Simulation summary

Compound	Symmetry	Case	experimental value	Method	Result
NaZr2CO2	P-3m1	-	-	DFT-PBEsol	density 5.57 g/cc; D(EF) 0.16 per eV per atom
NaSrBi	P6_3/mmc	-	-	DFT-r2SCAN	formation enthalpy -0.85 eV per atom
KLa2CuTeS3	Cmcm	element: Cu	-	PBEsol, harmonic	PBEsol rms displacement of Cu along one axis at 298 K 0.143 angstrom
Sc2Ti3CN4	R-3m	-	-	DFT-PBEsol	net magnetic moment μ 0.00 Bohr magnetons per atom
SbSF	Pnma	-	-	DFT-r2SCAN	calculated minimum direct band gap 2.49 eV
TlInS2-II	-	-	TlInS2 (C2/c): electronic permittivity = 6.55 (in the basal plane, 300 K, Wemple-DiDomenico fit to the visible and near-infrared index)	DFT-r2SCAN	clamped-ion dielectric permittivity ε(∞) 8.88
Hf5Ni5Al3Sb2	C2	-	-	DFT-r2SCAN	atomic volume 17.8 Å³/atom
ScHf2Sb	I-4	-	-	DFT-r2SCAN	formation enthalpy -0.53 eV per atom
SbBO3	P2_1/c	-	-	DFT-r2SCAN	formation enthalpy -1.94 eV per atom
PbHfO3	P4/mbm	-	-	DFT-r2SCAN	average electron effective mass 0.32 mₑ
KMgBi	P4/nmm	-	-	r2SCAN+rVV10	average electron effective mass 0.11 mₑ
PbNb6Se8	P-3	-	-	r2SCAN+rVV10	calculated bandgap energy 0.00 eV